DFT results

Ba3Cd2Sb4 [C2/m] (+1% uniaxial strain along [010]) was studied in WC, where its E_strain equals 0.354 meV atom⁻¹ and its uniaxial tensile stress (negative in compression) equals 0.323 GPa.

Hf2Au [I4/mmm] (+3% biaxial strain in the (001) plane) was studied in PBE, where its minimum optical phonon frequency ω_min at the Γ point (imaginary modes negative) equals 71.52 cm^-1.

rhombohedral BaTiO3 was studied in PBEsol, where its mean atomic volume equals 12.8 Å³/atom. When it is measured, the volume is 12.83 Å³/atom (diffraction).

LiBaP [P-62m, No. 189] was studied in MACE-MPA-0 (machine-learned potential), where its single-crystal elastic constant C44 equals 27.76 GPa.